Calculations on PbSn3S4 (space group No. 166) with DFT-PBE yield a volume of 25.5 Å3/atom. With DFT-r2SCAN, we obtain for LiAu2 (space group No. 191) a volume of 17.7 Å3/atom. With r2SCAN+rVV10, we obtain for SnGeO2 (space group No. 99) a volume of 15.3 Å3/atom. Calculations on TaNbC2 (space group P4/mmm) (+0.75% biaxial strain in the (110) plane) with SevenNet-l3i5 (machine-learned potential) yield a volume of 11.5 Å3/atom. With PET-OMat-S (machine-learned potential), we obtain for AgSi2 (space group No. 140) a volume of 17.5 Å3/atom. With rigid-ion Morse (force field), we obtain for CoNiO2 (space group No. 10) (-1.2% biaxial strain in the (001) plane) (remark: doubtful: it relaxed to a cell whose proportions differ from the given one's by over 8%) a volume of 9.2 Å3/atom. As measured, Fe (Im-3m) has a volume of 11.70 Å³/atom (8 K, diffraction). With DFT-PBE, we obtain for Fe (space group No. 139) a volume of 10.9 Å3/atom. Calculations on ScTlMo2O8 (space group No. 164) with PET-OMat-S (machine-learned potential) yield a volume of 19.1 Å3/atom. With SevenNet-l3i5 (machine-learned potential), we obtain for Pb5ZnS4Se2 (space group No. 12) a volume of 27.1 Å3/atom. Experimentally, SiC (P63mc) has a volume of 10.34 Å³/atom (diffraction). Calculations on wurtzite SiC (started as wurtzite) with DFT-PBE yield a volume of 10.5 Å3/atom. Experiment gives unstrained LiCl (Fm-3m) a volume of 17.00 Å³/atom (diffraction). Calculations on B1 LiCl (+2% biaxial strain in the (111) plane) with DFT (LDA) yield a volume of 15.7 Å3/atom. With DFT (LDA), we obtain for GeSiP2 (space group No. 156) (at 1 GPa) a volume of 21.7 Å3/atom. Calculations on Sr2ZrSnO6 (space group No. 225) with rigid-ion Morse (force field) yield a volume of 13.9 Å3/atom. Calculations on Na6SbBi (space group No. 187) (+1% uniaxial strain along [1-100]) with DFT-r2SCAN yield a volume of 30.1 Å3/atom. Calculations on SnSiSe4 (space group No. 5) with SevenNet-l3i5 (machine-learned potential) yield a volume of 33.9 Å3/atom. Calculations on Hf2GeSiO8 (space group No. 82) (at 6 GPa) with DFT-PBEsol yield a volume of 9.7 Å3/atom. Measurements on CrPO4 (Imma) find a volume of 11.74 Å³/atom (diffraction). With DFT-r2SCAN, we obtain for beta-CrPO4 (remark: not the ground state) a volume of 10.3 Å3/atom. With RPBE, we obtain for Tl2ClI (space group No. 166) a volume of 43.7 Å3/atom. With PET-MAD-S 1.6 (machine-learned potential), we obtain for In6GaAlN8 (space group No. 6) (at 6 GPa) a volume of 13.8 Å3/atom. Calculations on W3MoS7Se (space group No. 156) (+2% biaxial strain in the (0001) plane) with GFN1-xTB (tight binding) yield a volume of 17.9 Å3/atom. When SiO2 (P3221) is measured, the volume is 13.03 Å³/atom (diffraction). With DFT (LDA), we obtain for β-cristobalite SiO2 (space group No. 122) a volume of 14.8 Å3/atom. Calculations on InGa2AlSb4 (space group No. 25) (-0.8% biaxial strain in the (001) plane) with DFT-r2SCAN yield a volume of 30.2 Å3/atom. Calculations on V2SnSiH2 (space group No. 25) with DFT-PBEsol yield a volume of 11.1 Å3/atom. Calculations on Si3C (space group No. 156) (at 6 GPa) with GFN1-xTB (tight binding) (remark: doubtful: it relaxed to a cell whose proportions differ from the given one's by over 8%) yield a volume of 15.6 Å3/atom. Calculations on ScTaP2Cl2 (space group No. 187) with rev-vdW-DF2 yield a volume of 19.2 Å3/atom. With DFT-r2SCAN, we obtain for TiWAl6 (space group No. 12) a volume of 15.1 Å3/atom. Measurements on ZrTiSe4 (P2/m) at ambient pressure find a volume of 23.13 Å³/atom (diffraction). Calculations on ZrTiSe4 (space group No. 115) (at 1 GPa) with DFT-PBEsol yield a volume of 21.7 Å3/atom. Calculations on Ba3Sr3Sn2S2 (space group No. 115) with PET-OMat-S (machine-learned potential) yield a volume of 40.3 Å3/atom. Calculations on GeSiO4 (space group No. 109) (+2.25% uniaxial strain along [001]) with DFT-PBEsol yield a volume of 8.7 Å3/atom. With PET-MAD-S 1.6 (machine-learned potential), we obtain for ScZnAlO4 (space group R3m) (-3% biaxial strain in the (0001) plane) a volume of 10.4 Å3/atom. With DFT-PBEsol, we obtain for GeBiGaS4 (space group No. 119) (at 1 GPa) a volume of 21.5 Å3/atom. Calculations on AlB2N3 (space group No. 63) (at 4 GPa) with rev-vdW-DF2 yield a volume of 9.6 Å3/atom.